C8H16Au2N8Zn (C2/m): calculated and measured properties

Volume
- experiment: 10.98 Å³/atom (200 K, diffraction)
- experiment: 11.16 Å³/atom (293 K, diffraction)
- calculated, r2SCAN+rVV10: 10.21 Å³/atom